Calculations on Mg4Hf11N16 [I4/mmm, tetragonal] with r2SCAN, from the optical spectrum yield a Drude plasma frequency of 4.71 eV.

With r2SCAN+rVV10, we obtain for K10Sn(PO4)4 [P1, triclinic] a bulk modulus B of 28 GPa.

Calculations on Ba6Ru2NH12F [P4/mnc] with DFT (r2SCAN) yield a cell volume per atom of 14.9 Å3/atom.

Calculations on LaScTe2 [R-3m, rhombohedral] with DFT (r2SCAN) yield a bulk modulus B of 62 GPa.

With DFT (r2SCAN), we obtain for SrScS2 [R-3m, rhombohedral] a total magnetic moment per atom of 0.00 μB/atom.

Calculations on the (211) surface plane of Os4AlSi3 [Im-3m, cubic] with DFT (PBEsol) yield a surface energy per unit area of 2.61 J m⁻².

With DFT (r2SCAN), we obtain for the (11-20) surface plane of LiSrPO4 (lithium strontium phosphate) [P31c, trigonal] a surface energy per unit area of 0.74 J m⁻².

Calculations on the (112) surface plane of LiBa2GaP2H2 [P-4m2, tetragonal] with DFT (r2SCAN) yield a surface energy per unit area of 0.63 J m⁻².

Calculations on the (103) surface plane of ErFeC [P42/mmc, tetragonal] with DFT (r2SCAN) yield an electron work function of 3.39 eV.

Calculations on Ca3GeSe4 [R-3m, rhombohedral] with r2SCAN+rVV10 yield a bulk modulus B of 56 GPa.

With DFT (r2SCAN), we obtain for PtTl2 [Fm-3m, cubic] a cell volume per atom of 24.6 Å3/atom. Experimentally, PtTl2 (I4/mcm) has a volume of 21.58 Å³/atom (diffraction).

With DFT (r2SCAN), we obtain for Ag2InAlO4 [P-3m1, trigonal] a lattice thermal conductivity along the most conductive direction at 300 K (BTE, r2SCAN) of 18.01 W/mK and a fraction of bulk lattice thermal conductivity retained at a grain size of 50 nm at 300 K (r2SCAN) of 53 %.

Calculations on In2BiTe [P4/mmm, tetragonal] (spin-orbit: if heavy) with the Boltzmann equation for a metal (on r2SCAN's electron-phonon coupling, with PBEsol's spin-orbit correction) yield a phonon-limited electrical resistivity at 300 K (r2SCAN, including any spin-orbit correction) of 33.35 μΩ-cm, a phonon-limited resistivity at 300 K along the most conductive direction (r2SCAN, with any spin-orbit correction) of 32.64 μΩ-cm, a resistivity along the most resistive direction divided by that along the least resistive (r²SCAN, any spin-orbit correction included) of 1.03, an electronic mean free path ℓ at T = 300 K from r²SCAN, with any spin–orbit coupling correction included of 5.6 nm, a Drude relaxation time at 300 K (r2SCAN, with any spin-orbit correction) of 4.7 fs and a line resistivity at 8 nm linewidth and 300 K (square cross-section, r2SCAN with any spin-orbit coupling correction) of 40.9 μΩ-cm.

With r2SCAN+rVV10, we obtain for AlAs (aluminum arsenide) a cell volume per atom of 22.7 Å3/atom. As measured, it has a volume of 22.67 Å³/atom (diffraction).

With r2SCAN+rVV10, we obtain for CdZnTe2 [I-42d, tetragonal] a volumetric mass density of 5.77 g/cm3, an E_compound − E_competing phases of 4 meV atom⁻¹ and a cohesive energy of 2.53 eV/atom.

With DFT (r2SCAN), we obtain for LiAl3Si6 [Cmmm, orthorhombic] a volumetric mass density of 2.42 g/cm3, an E_compound − E_competing phases of 120 meV atom⁻¹, a cohesive energy of 3.99 eV/atom and a N(EF) of 0.18 per eV per atom.

With Boltzmann equation in PET-MAD, on a structure that the potential relaxed and DFT didn't, we obtain for ZnAlAsSe [R3m, rhombohedral] (temperature: 300, grain: 20) a mean LTC at 300 K (phonon Boltzmann equation, machine-learned force field) of 17.44 W/mK, a largest principal value of the lattice thermal conductivity tensor at 300 K (machine learning interatomic potential, phonon BTE) of 19.84 W/mK, a lattice contribution to the thermal conductivity at 300 K, minimized over direction (Boltzmann equation, ML interatomic potential) of 12.65 W/mK, a ratio of maximum to minimum directional lattice thermal conductivity at 300 K from the Boltzmann transport equation with a machine learning interatomic potential of 1.57, an average lattice thermal conductivity without isotope scattering at 300 K from the Boltzmann transport equation with a machine-learned interatomic potential of 18.07 W/mK and an average phonon broadening relative to mode frequency at 300 K from the BTE with a machine-learning force field of 0.71 %.

Calculations on NpB4 (neptunium tetraboride) [P4/mbm, tetragonal] (wavelength: 350, thickness: 10) with r2SCAN, for the best-conducting or the mean polarisation (remark: above a zero of ε1 at 0.33 eV that is too damped to count) yield a lowest plasmon energy for the most conductive or the average polarisation of 18.28 eV.

Calculations on RhSeBr [R3m] with vdW-DF-cx yield a total magnetic moment per atom of 0.00 μB/atom.

With strained cells' levels (r2SCAN, without spin-orbit coupling), we obtain for Mg2Ni3O8 [C2/m, monoclinic] a deformation potential E_def of the valence band of 0.8 eV.

With r2SCAN+rVV10, we obtain for Cs5RbIn2Bi2As2 [C2, monoclinic] a shear modulus G of 6 GPa and an elastic modulus (E) of 16 GPa.

With DFT (r2SCAN), we obtain for the (210) surface plane of CoNiBe2 [P4/mmm, tetragonal] (NM calculation) a surface energy per unit area of 3.17 J m⁻².

With r2SCAN+U, we obtain for LaTi(BO3)2 [P21/m, monoclinic] a cell volume per atom of 11.5 Å3/atom.

Calculations on LuMgAu2Sn2 [P-4m2, tetragonal] with DFT (r2SCAN) yield an energy width of the hyperbolic regime of 0.00 eV, a chroma C* of 6, a lightness L* of 73, an a* (+ red, − green) of -4, a CIELAB b* of -5 and a minimum plasma frequency over polarization directions of 3.69 eV.

With hybrid DFT (HSE06), we obtain for In2P3N7 [P-421m, tetragonal] a calculated band gap of 2.92 eV.

Calculations on BiRhTe [P213, cubic] (temperature: 600, bands: hse06, doping: 19) with Boltzmann transport with scattering in proportion to the density of states (r2SCAN's bands fitted to HSE06's, with spin-orbit coupling) yield a thermoelectric power for 10¹⁹ electrons/cm³ at 600 K in the DOS scattering model of 40 μV K⁻¹ and a Seebeck coefficient at 600 K and a hole concentration of 10¹⁹ cm⁻³ (scattering rate proportional to the DOS) of 242 μV K⁻¹.

Calculations on Y2Sc4SiS5 [C2/m, monoclinic] with DFT (PBEsol) yield a shear modulus G of 58 GPa and an elastic modulus (E) of 146 GPa.

Calculations on Zr4O5F [P-42m, tetragonal] with DFT (r2SCAN) yield a bulk modulus B of 227 GPa.

With DFT (r2SCAN), we obtain for the (010) surface plane of B3O2F5 [Cc, monoclinic] a surface energy per unit area of 0.03 J m⁻².

With r2SCAN+rVV10, we obtain for Cu3Sn [P63/mmc, hexagonal] a total magnetic moment per atom of 0.00 μB/atom.

With r2SCAN+rVV10, we obtain for In2PTe [P-3m1, trigonal] a total magnetic moment per atom of 0.00 μB/atom.

With DFT (r2SCAN), we obtain for BONH2 [P1] a formation enthalpy of -1.21 eV/atom.